Within PW91, a neutral boron vacancy (site 1 of 2) in HfMgB4 in No. 47 (24-atom supercell) is found to have an electronic density of states near the Fermi level (within about 0.4 eV) of 0.235 states/eV per atom. Within vdW-DF2, substitutional germanium on the phosphorus site in Al2NP in No. 160 (1 out of 7) is found to have a calculated electronic gap between occupied and empty levels of 0.000 eV. Within PBEsol, the (110) HP3-SiS2 surface (9.7 Å thick) is found to have a specific surface energy of 0.70 J/m2. Within r2SCAN, Pt2Mo in No. 71 is found to have a length of lattice vector a of 2.760 Å, a lattice parameter b of 3.961 Å and a c-axis length of 8.315 Å. Experimentally, Pt2Mo (Immm) has a = 2.748, b = 3.915, c = 8.238 Å (diffraction, on the paper's own axes). A sheet of BiInSe2Te in R3m (2 layers) was studied in PBE+D3(BJ), where its cleavage energy Ecl equals 0.41 J/m2. Within PBEsol, substitutional oxygen on the nitrogen site (next to 4 Ga) in AlGa2N3 in No. 156 (+4.5% (0001) biaxial strain ({111} of the parent cubic lattice), 1 out of 12 replaced) is found to have a length of lattice vector a of 3.294 Å, a c-axis length of 7.613 Å, a doped-site bond distance d_avg, averaged over the 4 nearest neighbours of 2.052 Å and a per-atom volume change ΔV/V0 of 0.389 %. the (11-20) SnPbSSe surface in No. 160 (12.6 Å thick) was studied in WC, where its E_vac − E_CBM equals 3.43 eV. Zr2Co2BiSb in P-4m2 was studied in PBE (remark: doubtful), where its ε(0) equals 29.2. the (010) MoVH surface in No. 8 (4.7 Å thick) was studied in PBE, where its specific surface energy equals 2.63 J/m2. AlGa3N4 in No. 156 was studied in PBEsol, where its average volume per atom equals 11.1 Å3/atom. the (100) Hg2MgTe3 surface in No. 119 (9.2 Å thick) was studied in HSE06@PBE, where its ionization potential (IP) equals 5.60 eV. Mg substituting for Cd in H2CdO2 in Cm (1 in 6) was studied in HSE06@PBE, where its calculated maximum bandgap in the neighbourhood of the Fermi energy equals 3.556 eV and its calculated electronic gap between occupied and empty levels equals 3.556 eV. Experiment gives H2CdO2 (P-3m1) a band gap of 4.45 eV (nanostructure, 40 nm, optical absorption). Within PET-OMat-S (machine-learned potential), SrCa in P4/mmm is found to have an average volume per atom of 48.2 Å3/atom. BeBrCl in No. 46 was studied in HSE06@PBE, where its calculated VBM–CBM gap equals 7.02 eV. Within r2SCAN, the (10-10) CrMo3N4 surface in No. 164 (9.7 Å thick) (remark: doubtful: it includes the strain energy of another functional's geometry) is found to have a specific surface energy of 2.18 J/m2. Within MEAM (force field), the (11-20) Al3Ni surface in No. 166 (8.6 Å thick) is found to have a specific surface energy of 1.15 J/m2. fluorite-type CuAl2 was studied in r2SCAN, where its electronic density of states near the Fermi level (within about 0.4 eV) equals 0.287 states/eV per atom. the (010) GaAgSeTe surface in No. 8 (7.9 Å thick) was studied in LDA (remark: doubtful: it includes the strain energy of another functional's geometry), where its specific surface energy equals 0.44 J/m2. Neutral tantalum on the molybdenum site (site 1 of 2) in Mo2WTaS8 in No. 25 (24-atom supercell) was studied in LDA, where its electronic density of states near the Fermi level (within about 0.4 eV) equals 0.311 states/eV per atom. AlGaSbAs in No. 6 was studied in LDA, where its average volume per atom equals 25.1 Å3/atom. Within LDA, substitutional nitrogen on the oxygen site (next to 1 Si) in HfSiO4 in No. 187 (1 out of 24) is found to have a total spin moment ms of the cell of 1.001 Bohr magnetons and a maximum spin magnetic moment on a single atom of 0.509 Bohr magnetons. Within PBE, Pd2Co3NiO6 in C2/m is found to have an average volume per atom of 10.3 Å3/atom. Within r2SCAN, the (11-20) surface of B2NP in R3m (10.1 Å film) is found to have a mean nearest-neighbour distance of 1.641 Å, a film thickness (nucleus to nucleus) of 9.530 Å and a shortest nearest-neighbor distance of 1.481 Å. Within PBE, AlScIn4N6 in No. 8 (remark: doubtful) is found to have an average high-frequency dielectric constant of 7.378 and a directionally averaged long-wavelength refractive index of 2.716.